Calculated properties

crystal & space group & case & experiment & functional & volume per atom [A^3/atom] \\
\hline
lisitsynite (KBSi2O6) & - & at 3 GPa & KBSi2O6 (P212121) at ambient pressure: volume = 12.23 Å³/atom (diffraction) & PET-OMAD-S+D3(BJ) (machine-learned potential) & 11.4 \\
CoNd2O4 & I4/mmm & - & - & DFT (PBE) & 12.7 \\
PbCdCoFe & P4mm & - & - & SevenNet-l3i5 (machine-learned potential) & 17.0 \\
FeMnBa2O5 & Fmmm & - & - & PBE+U & 15.7 \\